Computed values

Within PET-MAD-S 1.6 (machine-learned potential), Zr6WPt in No. 139 (uniaxial strain ∥ [110]: -1.6%) is found to have a V/N of 21.0 Å3/atom.
ScTe2 in C2/m was studied in DFT (PBEsol), where its V/N equals 25.9 Å3/atom.
ordered In0.5Ga0.5S0.5Te0.5 in No. 164 (biaxial ε∥ = -1.5%, (0001) plane) was studied in rVV10, where its lowest optical-branch frequency at the BZ center (negative for an imaginary mode) equals 18.92 cm^-1.
Mg2Lu3In in No. 164 was studied in DFT (PBEsol), where its C33 equals 133.2 GPa, its C44 equals 27.18 GPa, its maximum phonon frequency at Γ (simulation cell) equals 230.7 cm^-1, its Voigt-Reuss-Hill Poisson ratio ν_VRH equals 0.270, its polycrystalline P-wave velocity equals 3.482 km/s and its polycrystalline transverse sound velocity equals 1.955 km/s.
Within MS1, YPt2Au3 in No. 44 is found to have a density of states N(E) averaged over approximately EF ± 0.2 eV of 0.289 states/eV per atom.
Within GW (G0W0 from r2SCAN), Sr2Ca4TeSe5 in C2 is found to have a calculated direct band gap of 4.205 eV.
lead hafnate in No. 160 was studied in WC, where its calculated direct band gap equals 2.962 eV. Experiment gives PbHfO3 (perovskite, Pbam) a band gap of 3.4 eV (optical measurement).
Within r2SCAN meta-GGA, H4PbNCl3 in No. 146 (at 8 GPa) is found to have a relative volume change of -17.41 %.
ordered CsNa0.5Li0.5ZnSe2 in No. 21 was studied in r2SCAN meta-GGA, where its conduction-band effective mass equals 0.23 mₑ.
Within DFT-LDA, MoRu2Ni2 in I4mm (+3% shear strain between [001] and [110]) is found to have a calculated energy band gap of 0.00 eV.
Within HSEsol, InGa2P3 in No. 119 (biaxially strained by +3% in the (001) plane, cell otherwise fixed) is found to have a calculated energy band gap of 1.53 eV.
Hf3Cu2Zn in P4/mmm was studied in r2SCAN+SOC, where its net magnetization equals 0.26 μB/atom.
Within TM, ordered Cd0.2Zn0.8Se0.8Te0.2 in No. 44 is found to have a direction-averaged hole mass mh (harmonic mean) of 0.566 mₑ.
Within DFT-LDA, magnesium telluride in No. 216 is found to have a V/N of 32.2 Å3/atom. As measured, MgTe (P63mc) has a volume of 32.42 Å³/atom (diffraction).
Within r2SCAN+D3(BJ), Na3TaS2Se2 in No. 42 is found to have a direction-averaged hole mass mh (harmonic mean) of 0.763 mₑ.
Within r2SCAN meta-GGA, CdBe2S2Se in No. 44 (uniaxial strain ∥ [100]: +1.6%) is found to have a unit cell dimension a of 3.708 Å, a b-axis length of 11.30 Å, a lattice constant c of 5.287 Å, a volumetric mass density of 4.099 g/cm^3, a mean distance to the closest neighbouring atom of 2.199 Å and a minimum first-shell distance around Se of 2.241 Å.